Simulation summary

MgSnP2O8 [C2/m, No. 12] by r2SCAN → lowest optical phonon at the zone centre (negative if imaginary) 153.6 cm⁻¹, mean electronic relative permittivity 2.887, long-wavelength refractive index (mean over directions) 1.699
magnesium orthostannate (Mg2SnO4) [C2/m, No. 12] by r2SCAN → lowest optical phonon at the zone centre (negative if imaginary) 171.8 cm⁻¹, mean electronic relative permittivity 3.134, long-wavelength refractive index (mean over directions) 1.770
BaCuSbSe3 [P21/m, No. 11] by PET-MAD-S 1.6 (machine-learned potential) → lowest optical phonon at the zone centre (negative if imaginary) 30.72 cm⁻¹
barium magnesium oxide (BaMg2O3) [Immm, No. 71], at 8 GPa by r2SCAN → lowest optical phonon at the zone centre (negative if imaginary) 130.3 cm⁻¹, mean electronic relative permittivity 3.558, long-wavelength refractive index (mean over directions) 1.886
NaLi3B2F10 [C2/m, No. 12], (001) biaxial strain, ε = +0.5% by PET-OMat-S (machine-learned potential) → lowest optical phonon at the zone centre (negative if imaginary) -99.85 cm⁻¹
chlorosilane (SiH3Cl) [Cmc21, No. 36], at 4 GPa by PBEsol+D3 → lowest optical phonon at the zone centre (negative if imaginary) 85.60 cm⁻¹
niobium monoxide (NbO) [Pm-3m, No. 221], (110) biaxial strain, ε = +3% by PBEsol → lowest optical phonon at the zone centre (negative if imaginary) 126.5 cm⁻¹
cesium sodium scandium selenide (CsNa2Sc3Se6) [Cm, No. 8] by r2SCAN → lowest optical phonon at the zone centre (negative if imaginary) 63.59 cm⁻¹, mean electronic relative permittivity 6.074, long-wavelength refractive index (mean over directions) 2.465
LiCuTe [F-43m] by SG4 → lowest optical phonon at the zone centre (negative if imaginary) 120.4 cm⁻¹, birefringence (extraordinary less ordinary index) 0.000
NiPdIn4 intermetallic [P4/mmm, No. 123] by HSE06 → lowest optical phonon at the zone centre (negative if imaginary) 78.12 cm⁻¹
kotulskite (palladium monotelluride), -1.5% uniaxial deformation along [0001] by HISS → lowest optical phonon at the zone centre (negative if imaginary) 75.20 cm⁻¹
YSbOS2 [P4/nmm, No. 129], with the lattice vectors of BiSbOS2 by r2SCAN+D3(BJ) → lowest optical phonon at the zone centre (negative if imaginary) -175.6 cm⁻¹
barium strontium ruthenium sulfide (Ba2SrRuS6) [I4/m, No. 87] by PBEsol → lowest optical phonon at the zone centre (negative if imaginary) -112.3 cm⁻¹
radium yttrium molybdenum oxide (Ra2YMoO6) [Fm-3m, No. 225] by PET-MAD-S 1.6 (machine-learned potential) → lowest optical phonon at the zone centre (negative if imaginary) 93.14 cm⁻¹
TiPtAl [P63/mmc] by HSE06 → lowest optical phonon at the zone centre (negative if imaginary) 89.26 cm⁻¹
ZrFeRhGa intermetallic [F-43m, No. 216], (001) biaxial strain, ε = +1.5% by r2SCAN → lowest optical phonon at the zone centre (negative if imaginary) 178.6 cm⁻¹
Ta2CrIr intermetallic [P4/mmm, No. 123], at 4 GPa by HSEsol → lowest optical phonon at the zone centre (negative if imaginary) 116.1 cm⁻¹
gadolinium cobalt silicide (GdCoSi) [P4/nmm, No. 129] by r2SCAN → lowest optical phonon at the zone centre (negative if imaginary) 102.0 cm⁻¹
L10 AuCu [P4/mmm], +2% uniaxial strain along [110] by PET-OMat-S (machine-learned potential) → lowest optical phonon at the zone centre (negative if imaginary) 150.0 cm⁻¹
zirconium manganese oxide (Zr3MnO) [Pm-3m, No. 221], -3% uniaxial deformation along [110] by BEEF-vdW → lowest optical phonon at the zone centre (negative if imaginary) 122.2 cm⁻¹
Mg5CdZn4Sn2 intermetallic [I4/mmm, No. 139], (001) biaxial strain, ε = +2.4% by PET-OMat-S (machine-learned potential) → lowest optical phonon at the zone centre (negative if imaginary) 27.51 cm⁻¹
chalcopyrite magnesium silicon nitride [I-42d, No. 122] by PET-MAD-S 1.6+D3(BJ) (machine-learned potential) → lowest optical phonon at the zone centre (negative if imaginary) 298.3 cm⁻¹, mean lattice thermal conductivity at 300 K 59.94 W/(m K), lattice thermal conductivity across the c axis at 300 K 62.25 W/(m K), lattice thermal conductivity along the c axis at 300 K 55.33 W/(m K), mean lattice thermal conductivity at 300 K with a single isotope of each element 63.89 W/(m K) [experiment: MgSiN2 (Pna21): thermal conductivity = 23 W/(m K) (polycrystal, 300 K), thermal conductivity = 23 W/(m K) (ceramic, 300 K)]
In2Al5Sb4As3 [R3m, No. 160], at 3 GPa by HSE06 → lowest optical phonon at the zone centre (negative if imaginary) 27.76 cm⁻¹
niobium nickel silicide (Nb2NiSi2) [Immm, No. 71] by HISS → lowest optical phonon at the zone centre (negative if imaginary) 122.2 cm⁻¹